{"compound": "AlZrY", "space_group": "P4/nmm, no. 129", "method": "PBEsol", "average volume per atom [Å^3/atom]": 24.0}
{"compound": "CdI2-type HfS2", "system": "+1.5% biaxial strain in the (0001) plane", "method": "QSGW", "theoretical band gap [eV]": 2.36, "lab value": "unstrained HfS2 (P-3m1): band gap 1.96 eV (indirect)"}
{"compound": "Mg2HgBeSe4", "space_group": "R3m, no. 160", "method": "PBEsol", "remark": "without LO-TO splitting", "highest optical phonon frequency at Γ [cm-1]": 513}
{"compound": "CaS2", "space_group": "I4/mcm, no. 140", "method": "LDA", "electron band mass [m_0]": 0.59}
{"compound": "PbSe", "space_group": "I4/mmm, no. 139", "system": "at 2 GPa", "method": "rVV10", "average volume per atom [Å^3/atom]": 30.2, "lab value": "PbSe (Fm-3m) at ambient pressure: volume 28.67 Å³/atom (298 K, diffraction)"}
{"compound": "ZnCo2TiGe2", "space_group": "P-3m1, no. 164", "method": "MACE-MPA-0 (machine-learned potential)", "frequency of the lowest Γ-point optical mode (negative values denote imaginary frequencies) [cm-1]": 59.70}
{"compound": "ZnCd3SeTe3", "space_group": "R3m, no. 160", "system": "-0.75% biaxial strain in the (10-10) plane", "method": "Stillinger-Weber (force field)", "strain energy Es [meV/atom]": 0.974, "avg. in-plane stress (+ = tension) [GPa]": -0.672}
{"compound": "InSb-IV", "space_group": "Cmcm, no. 63", "system": "+2.4% uniaxial strain along [001], other dimensions held", "method": "r²SCAN", "remark": "without LO-TO splitting", "highest optical phonon frequency at Γ [cm-1]": 152, "lab value": "unstrained InSb (zinc blende, F-43m): highest zone-centre phonon 180 cm⁻¹ (Raman spectroscopy)"}